HfWSi2O8 [No. 44], (001) in-plane biaxial strain of +1% / PBEsol / volume: 10 Å³ per atom
Nb5HfCN5 [No. 156], under 12 GPa pressure / r²SCAN / density of states within about 0.4 eV of the Fermi energy: 0.381 states/eV per atom
Ba3SrZr2O8 [Amm2], +3% uniaxial strain along [001], other dimensions held / mBJ (remark: doubtful) / hole eff. mass (directional harmonic avg.): 1.984 m_0
Ga2TeS [R-3m] / PBE / density of states within about 0.2 eV of the Fermi energy: 0.459 states/eV per atom / mean Fermi speed: 7.954 10⁵ m/s
t-SnBaF4 / PBE+D3(BJ) / lattice parameter a: 4.395 Å / c-axis length: 10.88 Å / crystal density: 5.249 g/cm^3 / avg. NN distance rNN: 2.343 Å / minimum first-shell coordination distance d_min of Sn: 2.091 Å / maximum first-shell bond length around tin: 2.288 Å [experiment: a = 4.354 Å (tetragonal ordered fluorite-type, powder, diffraction), density 5.15 g/cm³ (tetragonal, X-ray density)]
PbSi5N8 [No. 82], same cell size and shape as GeSi5N8 / PBE / avg. NN distance rNN: 1.728 Å / mean distance between the lead site and the 4 closest atoms: 2.016 Å
ZnCdV2O7 [C2], C2 order with 33% unlike pairs / r²SCAN (remark: doubtful: it includes the strain energy of another functional's geometry) / enthalpy of formation: -2.2 eV/atom
BiGaSe2Te [P3m1] / MS2 / density of states within about 0.4 eV of the Fermi energy: 0.218 states/eV per atom
InMn6O8 [No. 166] / PBE+U / lattice parameter a: 6.881 Å / c-axis length: 16.73 Å
NbInS4 [No. 65] / PBE / theoretical band-gap energy: 0.0 eV
HfWSe2Te2 [P2/m] / PBE / density of states within about 0.2 eV of the Fermi energy: 0.592 states/eV per atom
TaGe2 [P6222], +3% uniaxial strain along [0001] / r²SCAN / density of states within about 0.2 eV of the Fermi energy: 0.406 states/eV per atom
Ba3Al2TiO8 [Cm] / PBE (remark: doubtful: it includes the strain energy of another functional's geometry) / enthalpy of formation: -2.7 eV/atom
Hf2GeSiO8 [I-4], +1.6% biaxial strain in the (001) plane / PBEsol / avg. in-plane stress (+ = tension): 7.816 GPa
Ta3SbSe10 [No. 25] / PBEsol / crystal density: 5.801 g/cm^3 / avg. NN distance rNN: 2.515 Å / lattice parameter a: 4.905 Å / unit cell dimension b: 5.143 Å / c-axis length: 16.50 Å / mean distance between the Se site and its first-shell neighbors: 2.591 Å
In2SeS [P3m1], at 4.5 GPa / r²SCAN+rVV10 / theoretical smallest valence-to-conduction band gap at the same k-point: 1.136 eV